Simulation summary

formula & symmetry & system & method & remark & calculated band gap [eV] & lab value \\
\hline
Ca$_2$YSe$_3$ & P-3m1, no. 164 & - & HISS & - & 0.00 & - \\
PdNb2O6 & C2/m & - & PBE0 & doubtful: a missing or small moment may come from starting with too little spin, or none & 2.73 & - \\
SnBr2 & Pnma & +1.5% uniaxial strain along [001] & evGW@r²SCAN & - & 3.81 & unstrained SnBr2 (Pnma): band gap 3.4 eV (powder, 300 K, diffuse reflectance) \\
C$_6$H$_{20}$Cl$_2$N$_2$O$_{10}$ & C2/c, no. 15 & at p = 1.5 GPa & optPBE-vdW & - & 5.78 & - \\
MoAu$_5$ & P2/m, no. 10 & under biaxial strain of +1.6% in the (001) plane, other dimensions fixed & HISS & - & 0.00 & - \\
In$_3$TiSn$_2$O$_6$ & C2/m, no. 12 & - & r2SCAN meta-GGA & - & 0.00 & - \\
GdNaS$_2$ & R-3m, no. 166 & - & r2SCAN meta-GGA & - & 2.32 & GdNaS2 (R-3m): band gap 3.76 eV (doped, band edge in photoluminescence excitation) \\
C$_2$H$_4$N$_2$S$_2$ & P2$_1$/c, no. 14 & - & r2SCAN meta-GGA & - & 2.45 & - \\
CaCu$_2$O$_3$ & Pmmn, no. 59 & - & optB86b-vdW & - & 0.00 & - \\
Al$_2$Ge$_2$Te$_7$ & C2/m, no. 12 & - & HSE06 hybrid DFT & - & 0.00 & - \\
CsNa$_4$Cl$_5$ & Immm, no. 71 & - & r2SCAN meta-GGA & - & 5.29 & - \\
MgCd3O4 & Pmmm & +3% biaxial strain in the (001) plane & r2SCAN meta-GGA & - & 0.37 & - \\
K3CeAs2S8 & P21/c & - & HSEsol & - & 2.44 & - \\
Sr$_2$TiNbO$_6$ & C2/m, no. 12 & - & HSE06 hybrid DFT & - & 0.00 & - \\
InGaSbAs & Pm, no. 6 & - & SCAN & - & 0.00 & - \\
WCo$_{12}$ & Im-3, no. 204 & - & optB88-vdW & - & 0.00 & - \\
molybdenum(IV) selenide & Pa-3, no. 205 & - & DFT-LDA & - & 0.00 & MoSe2 (P63/mmc): band gap 1.1 eV (indirect) \\
BaMg$_2$Hg$_3$O$_6$ & C2/m, no. 12 & - & GW (G0W0@PBE) & - & 3.28 & - \\
MgCrF$_5$ & C2/c, no. 15 & 90-degree spiral spin configuration & HSE06 hybrid DFT & - & 5.10 & - \\
Cd$_2$SnSe$_3$S & Cm, no. 8 & +1.2% axial strain in the [001] direction & B3PW91 & - & 2.44 & - \\
scheelite strontium tungsten oxide & - & [001]–[100] shear strain: +1.5% & mBJ & - & 5.39 & - \\
La4RhAu2In & R-3m & - & rMS-RPBEl & - & 0.00 & - \\
scandium sesquiselenide & Fddd, no. 70 & -2% (001) biaxial strain & r2SCAN meta-GGA & - & 0.78 & unstrained Sc2Se3 (Fddd): band gap 2.13 eV \\
MgLiCuSnSTe$_3$ & P1, no. 1 & - & r2SCAN meta-GGA & - & 0.80 & - \\
MgLiCuGeSTe3 & P1 & - & HSE06 hybrid DFT & - & 1.44 & - \\
LuAgO2 & P63/mmc & - & WC & - & 2.11 & - \\
AgIn$_3$Sb$_3$ & I4mm, no. 107 & - & BEEF-vdW & - & 0.00 & - \\
hexagonal diplutonium trioxide & - & +1.2% axial strain in the [11-20] direction & r2SCAN meta-GGA & doubtful & 0.00 & - \\
tetradymite-type Bi$_2$Te$_2$Se & - & uniaxial strain ∥ [1-100]: +1.5%, transverse dimensions constant & HSE06+D3 & - & 0.62 & unstrained Bi2Te2Se (R-3m): band gap 0.3 eV \\
Li$_2$ZnBr$_2$I$_2$ & P1, no. 1 & - & HSE06 hybrid DFT & - & 4.55 & - \\
VAu4 & C2/m & +3% biaxial strain in the (100) plane, other dimensions held & PBEsol+DMFT & - & 0.00 & - \\
Cs$_3$Rb$_2$CuBiSb & R3m, no. 160 & - & HSE06 hybrid DFT & - & 1.22 & - \\